First-principles data

1. beta-MoB (space group Cmcm): vdW-DF-C09 atomic volume 10 Å3/atom [lab value: MoB (I41/amd): volume 10.23 Å³/atom (diffraction)]
2. Mg3H4O5 (space group P-3m1), +2% uniaxial strain along [1-100], other dimensions held: r²SCAN+D3(BJ) mean NN distance 1.335 Å, shortest Mg–X distance (X in the first shell) 2.062 Å, maximum first-shell bond length around magnesium 2.178 Å
3. Sn3GeSe8 (space group P-3m1): PBE+D3(BJ) atomic volume 25 Å3/atom
4. zinc cadmium telluride ZnCdTe₂ (space group P-4m2, #115): bond-order (force field) lowest ω_opt(Γ) (< 0 if imaginary) 89.46 cm⁻¹
5. Mg₄O₈SiSn (space group F-43m, #216): rigid-ion Morse (force field) lowest ω_opt(Γ) (< 0 if imaginary) 150.0 cm⁻¹
6. gallium tin telluride GaSnTe₂ (space group P4/mmm, #123): PET-OMat-S (machine-learned potential) Hill shear modulus 17.42 GPa, Young's modulus (Voigt–Reuss–Hill average) 46.12 GPa, C11 66.37 GPa, C12 41.39 GPa, C13 25.12 GPa, C33 76.53 GPa
7. gold carbide Au₂C (space group P4₂/mnm, #136): PBEsol+D3(BJ) (remark: doubtful: it includes the strain energy of another functional's geometry) E_form 1.4 eV/atom
8. SnZrO3 (space group Pm-3m): PBE+U atomic volume 15 Å3/atom
9. Hg₂SSe (space group P-4m2, #115): Stillinger-Weber (force field) atomic volume 27 Å3/atom
10. Au₂GeS₄Zn (space group I-42m, #121): r2SCAN meta-GGA atomic volume 21 Å3/atom
11. zinc-blende AlP (space group F-43m): GFN1-xTB (tight binding) atomic volume 22 Å3/atom
12. hexagonal zinc(II) selenide, under uniaxial strain of +1% in the [0001] direction: GGA-PBEsol (remark: without LO-TO splitting) highest-frequency Γ mode without LO–TO splitting 212 cm⁻¹ [lab value: unstrained ZnSe (zincblende, F-43m): highest zone-centre phonon 207 cm⁻¹ (Raman scattering)]